Within PET-OMAD-S+D3(BJ) (machine-learned potential), sodium hydrosulfide (#57) is found to have a mean atomic volume of 15.4 Å³ per atom. Within AM05, cubic barium zirconate (#221) (+3% equibiaxial strain in (001)) (remark: doubtful) is found to have a hole effective mass (harmonic mean over directions) of 1.248 m0. Au4Li (#166) was studied in RPBE, where its calculated energy gap equals 0.00 eV. Zn2SeTe (P3m1) was studied in TASK, where its hole effective mass (harmonic mean over directions) equals 0.328 m0. YSc2In2N5 (#44) (uniaxially strained by -1% along [100]) was studied in DFT (PBE), where its lattice parameter along the a axis equals 3.275 Å, its b-axis length equals 4.730 Å, its c-axis length equals 16.46 Å, its density equals 6.231 g/cm3, its average nearest-neighbour interatomic distance equals 2.292 Å and its shortest center-to-vertex distance in the In coordination polyhedron equals 2.307 Å. Within DFT (PBE), yttrium manganite (#146) (remark: not the ground state) is found to have a mean atomic volume of 11.7 Å³ per atom. In experiments on YMnO3 (P63cm), the volume is 12.52 Å³/atom (200 K, diffraction). Ge3Hf3N8 (Pm) was studied in PET-OMat-S+D3(BJ) (machine-learned potential), where its formation enthalpy equals -0.81 eV per atom. RuFeGa2 (P4/mmm) (at 6 GPa) was studied in DFT (PBE) (remark: doubtful), where its max. atomic spin moment m_s equals 1.004 μ_B.